First-principles data

Compound & Space group & System & experiment & Functional & Remark & Result \\
\hline
ordered Sr$_{0.5}$Ca$_{0.5}$O & R$\bar{3}$m, No. 166 & m/n superlattice, m = 1, n = 1 & - & PBEsol & - & static relative permittivity 17.6 \\
PdAg4 & Immm & - & - & HSE06 & doubtful: it includes the strain energy of another functional's geometry & formation energy -0.07 eV per atom \\
BaFeCoP2 & I-4m2 & - & - & SOGGA & - & formation energy -0.94 eV per atom \\
TiFe$_4$Zn & F$\bar{4}$3m, No. 216 & - & - & PBEsol & doubtful & magnetic moment per atom 0.94 μ_B/atom \\
Ba$_2$Sr$_2$SbBiO & I4mm, No. 107 & m/n superlattice, m = 1, n = 1 & - & PBEsol & - & volume per atom 33.7 Å3/atom \\
CuIrAl$_{10}$ & Pmmm, No. 47 & m/n superlattice, m = 1, n = 1 & - & v2-sregTM & - & density of states N(E) averaged over approximately E$_F$ ± 0.4 eV 0.333 states/eV per atom \\
Hf$_2$ZrTiN$_2$ & P2/m, No. 10 & m/n superlattice, m = 2, n = 2 & - & HSE06 & - & density of states N(E) averaged over approximately E$_F$ ± 0.4 eV 0.543 states/eV per atom \\
ZrWSe4 & R3m & 1 + 1 superlattice & - & TM & - & density of states N(E) averaged over approximately E$_F$ ± 0.4 eV 0.276 states/eV per atom \\
MgCdC$_3$ & P2/m, No. 10 & m/n superlattice, m = 1, n = 1 & - & LDA & - & formation energy 0.69 eV per atom \\
3R-CuAlO$_2$ & - & - & - & mBJ & - & electron effective mass m* 0.76 m_0 \\
NiAl$_2$ & Fm$\bar{3}$m, No. 225 & - & - & r²SCAN & - & K$_0$ 122 GPa \\
FrKAg2Te2 & P-3m1 & - & - & MS-B86bl & - & volume per atom 36.7 Å3/atom \\
D022 NbAl$_3$ & I4/mmm, No. 139 & - & a = 3.845, c = 8.601 Å (diffraction); NbAl3 (DO22, I4/mmm): density = 4.5 g/cm³ (approximate) & r²SCAN & - & density ρ 4.579 g cm⁻³; average nearest-neighbor distance 2.711 Å; unit cell dimension a 3.834 Å; c 8.577 Å; average nearest-neighbor distance around Nb (CN = 12) 2.821 Å \\
AgCd$_5$ & P4/mmm, No. 123 & - & - & r²SCAN & - & unit cell dimension a 3.080 Å; c 13.16 Å; density ρ 8.909 g cm⁻³; average nearest-neighbor distance 3.026 Å; average nearest-neighbor distance around Ag (CN = 12) 3.009 Å \\
TiO$_2$ & I4$_1$/amd, No. 141 & - & TiO2 (anatase, I41/amd): hole mass = 0.8 m_e & SG4 & doubtful & harmonic average of the effective mass of holes over crystal directions 1.308 m_0 \\
TiNi$_2$Pt$_2$ & P2/c, No. 13 & m/n superlattice, m = 2, n = 2 & - & r²SCAN & - & average nearest-neighbor distance around Ni (CN = 12) 2.668 Å; average nearest-neighbor distance around Pt (CN = 12) 2.703 Å \\
rhombohedral perovskite BiAlO$_3$ & - & - & - & r²SCAN & - & volume per atom 11.1 Å3/atom \\
SrNiAu$_2$ & R3m, No. 160 & - & - & r²SCAN & - & density ρ 10.00 g cm⁻³; average nearest-neighbor distance 2.693 Å; unit cell dimension a 4.461 Å; c 15.62 Å; average nearest-neighbor distance around Au (CN = 6) 2.685 Å \\
FeN$_2$ & Pnnm, No. 58 & - & - & PBEsol+DMFT & - & highest long-lived on-site d-electron moment in the paramagnetic (PM) phase 0.828 μB; maximum equal-time d-shell moment 1.778 μB; quasiparticle mass renormalization 2.036 \\
SrFeO$_2$ & Cmcm, No. 63 & - & - & PBEsol+DMFT & - & calculated bandgap energy 2.15 eV \\
BaSrMg$_2$Si$_2$ & P4mm, No. 99 & - & - & HSE06 & - & density of states N(E) averaged over approximately E$_F$ ± 0.4 eV 0.069 states/eV per atom \\
Au$_2$Cu & Cmcm, No. 63 & - & - & r²SCAN & doubtful: it includes the strain energy of another functional's geometry & formation energy -0.03 eV per atom \\
Y10CP & R-3m & 1 + 1 superlattice & - & r2SCAN+D3(BJ)-ATM & - & density of states N(E) averaged over approximately E$_F$ ± 0.4 eV 1.205 states/eV per atom \\
MgTe & Fm-3m & - & MgTe (phase not stated): band gap = 3.49 eV & HSE06 & - & calculated bandgap energy 1.05 eV \\
Pb5SnSe6 & P4/mmm & - & - & HSE06 & - & formation energy -0.57 eV per atom \\
Nb$_2$MoCu & P4/mmm, No. 123 & - & - & PBEsol & - & formation energy 0.01 eV per atom \\
Ta5VAu2 & P-4m2 & - & - & r²SCAN & - & unit cell dimension a 5.186 Å; c 5.135 Å; density ρ 16.23 g cm⁻³; average nearest-neighbor distance 2.646 Å; average nearest-neighbor distance around Au (CN = 12) 2.890 Å \\
Te$_2$As$_2$S & - & 2D sheet, 2L, θ = 180°, Te atop S & - & LDA & - & calculated bandgap energy 0.71 eV \\
TiS & P-6m2 & - & - & HSE12s & - & calculated bandgap energy 0.00 eV \\
Lu$_2$MnNi$_2$ & Immm, No. 71 & - & - & N12 & - & volume per atom 16.9 Å3/atom \\
CsRb3Pt2Bi4 & Amm2 & - & - & HSE06 & - & formation energy -0.46 eV per atom \\
FePd$_2$Ag & P4/mmm, No. 123 & - & - & v2-sregTM & - & density of states N(E) averaged over approximately E$_F$ ± 0.4 eV 0.642 states/eV per atom; electron spin polarization in an energy window around E$_F$ -54.41 %; maximum site-projected spin moment 3.073 μB \\